DFT results

| Formula | Space group | Functional | Mean atomic volume [Å3/atom] | measured |
|---|---|---|---|---|
| NbBa2Li3N4 | Pnnm | HSE06 | 17.6 | - |
| Mg8Tl2Te9 | Pm-3m | r²SCAN+rVV10 | 32.8 | - |
| Ga2Ta3 | P4/mbm | r²SCAN+rVV10 | 16.3 | - |
| α-tin monosulfide | Pnma | r²SCAN+rVV10 | 24.6 | volume 24.19 Å³/atom (diffraction) |
| Ra2SiSb4 | I-42d | r2SCAN | 38.3 | - |
| GaLiSiAs2Te | Cc | r²SCAN+rVV10 | 24.0 | - |
| HfGeNbN4 | C2221 | r2SCAN | 11.8 | - |
| Zn2Ni4CoSi8 | R-3m | PBEsol | 13.1 | - |
| Be2MoC2 | P63/mmc | r2SCAN | 8.1 | - |
| Mg6B2N | P-6m2 | r2SCAN | 15.5 | - |
| copper scandium oxide (CuScO2) | P2/c | HSE06 | 12.3 | CuScO2 (P63/mmc): volume 12.79 Å³/atom (250 K, diffraction) |
| SnCoHf | P-62m | r2SCAN | 17.2 | - |
| zircon-type ScPO4 | I41/amd | r2SCAN | 10.5 | volume 10.50 Å³/atom (diffraction) |
| CaThSe2 | R-3m | r2SCAN | 25.8 | - |
| Na3AgGaVO4 | R3m | r2SCAN | 12.2 | - |
| L-antimony(III) oxyfluoride | - | r2SCAN | 17.7 | volume 16.62 Å³/atom (diffraction) |